Simulation summary

According to DFT-LDA, F3Mo2P3 [Cmmm] (under 6 GPa pressure) has a theoretical energy gap of 0.00 eV.

According to HSE06 hybrid DFT, pyrite-type palladium diarsenide has a theoretical energy gap of 0.00 eV.

According to DFT (PBEsol), Ti2PtNiSi2 [Pmn21] has a theoretical energy gap of 0.00 eV.

According to HSE06 hybrid DFT, β-trigermanium tetranitride [P63/m] has a theoretical energy gap of 3.24 eV.

In the lab, unstrained GaAs (cubic, F-43m) shows a band gap of 1.35 eV. According to HSE06@PBE, wurtzite GaAs [P63mc] (-2.4% uniaxial strain along [1-100]) has a theoretical energy gap of 1.05 eV.

Measurements on ScN (Fm-3m) find a band gap of 0.9 eV. At the HSE06 hybrid DFT level, layered hexagonal scandium(III) nitride shows a theoretical energy gap of 1.44 eV.

At the DFT (PBEsol) level, Fe3Y [R-3m] ((0001) in-plane biaxial strain of -2%) shows a theoretical energy gap of 0.00 eV.

When BN (P-6m2) is measured, the optical gap is 6.04 eV (deep-UV cryogenic micro-photoluminescence of the exciton). At the HSE06 hybrid DFT level, BN (boron nitride) [P-6m2] shows a theoretical energy gap of 5.69 eV.

At the HSE06@PBE level, BiCl4Li [C2/m] shows a theoretical energy gap of 3.74 eV.

At the HSE06 hybrid DFT level, Sn2SSe3 [P3m1] shows a theoretical energy gap of 1.12 eV.

Experimentally, Ge0.3Si0.7 (alloy, amorphous) has an optical gap of 1.5 eV (film, hydrogenated amorphous alloy). At the rVV10 level, ordered Ge0.3Si0.7 [R3m] (under 3 GPa pressure) shows a theoretical energy gap of 0.31 eV.

According to HSE06 hybrid DFT, BiSbSeTe2 [R3m] ((0001) in-plane biaxial strain of +0.75%) (remark: doubtful: the step to a band edge, which was taken from another method's bands, may not hold here) has a theoretical energy gap of 0.16 eV.

Measurements on MnTe2Zn (alloy, F-43m) find an optical gap of 2.0 eV (UV-vis-NIR absorption edge). At the LAK level, MnTe2Zn [R3m] (remark: not the ground state) shows a theoretical energy gap of 0.77 eV.

In experiments on unstrained SiO2 (quartz, P3121), the band gap is 9.0 eV (approximate). At the HSE06@PBE level, high quartz (silicon(IV) oxide) ((0001) in-plane biaxial strain of -3%) shows a theoretical energy gap of 7.42 eV.

According to PBE+D3, Ag2Ga2Se3Te [P3m1] (at the lattice parameters of In2Ga2Se3Te) has a theoretical energy gap of 0.00 eV.

In experiments on Al0.8In0.2N (alloy, P63mc), the band gap is 4.44 eV (film, in the basal plane, 300 K, spectroscopic ellipsometry). According to PBEsol0, Al4InN5 [R-3m] has a theoretical energy gap of 4.93 eV.

According to DFT (PBEsol), MgO4Ti2 [Fd-3m] has a theoretical energy gap of 0.00 eV.

At the HSE06@PBE level, a two-dimensional crystal of As2Se3 (diarsenic triselenide) (at the lattice parameters of As2S3) shows a theoretical energy gap of 1.83 eV.

In the lab, SiC (phase not stated) shows a band gap of 3.0 eV (298 K). At the rev-vdW-DF2 level, SiC (carborundum) [P63/mmc] shows a theoretical energy gap of 0.73 eV.

Experiment gives unstrained GeS (orthorhombic, Pnma) a band gap of 1.65 eV (direct). At the PBE+D2 level, orthorhombic germanium(II) sulfide ((100) in-plane biaxial strain of +1%) shows a theoretical energy gap of 1.28 eV.

According to r2SCAN+rVV10, MnFeC2O6 [R-3] has a theoretical energy gap of 0.00 eV.

According to HSE06@PBE, BaSnF4 (barium tin tetrafluoride) [P4/nmm] (at the lattice parameters of PbSnF4) has a theoretical energy gap of 4.17 eV.

According to r2SCAN meta-GGA, Ag4CdLa2Tl [P4/mmm] (shear strain of +5.4% between the [001] and [110] directions) has a theoretical energy gap of 0.00 eV.

At the DFT (PBEsol) level, Co2KSe2 [I4/mmm] shows a theoretical energy gap of 0.00 eV.

According to r2SCAN meta-GGA, ThAu2Al2 [P4/nmm] (+1.5% biaxial strain in the (110) plane, other dimensions held) has a theoretical energy gap of 0.00 eV.

At the GLLB-SC level, a two-dimensional crystal of Sb2Se2Te shows a theoretical energy gap of 1.54 eV.

Experiment gives W (Im-3m) a band gap of 0 eV (a metal, no gap). According to optB86b-vdW, W [Im-3m] has a theoretical energy gap of 0.00 eV.

At the HSE06@PBE level, N4O4SbTa3 [Cm] shows a theoretical energy gap of 3.44 eV.

As measured, SnSe2 (P-3m1) has a band gap of 1.02 eV. At the GW (G₀W₀@PBE) level, CdI2-type stannic selenide shows a theoretical energy gap of 0.73 eV.

At the PBEsol+D3 level, BeLiSb [P63/mmc] shows a theoretical energy gap of 1.28 eV.

Measurements on unstrained Ge2SSe (alloy, Pnma) find a band gap of 1.28 eV (optical absorption). At the GW (G₀W₀@PBE) level, Ge2SSe [P21/m] (+1.5% uniaxial strain along [010]) shows a theoretical energy gap of 1.22 eV.

According to HSEsol, Sc3InAl2N6 [Cm] (+1.5% biaxial strain in the (001) plane, other dimensions held) has a theoretical energy gap of 2.27 eV.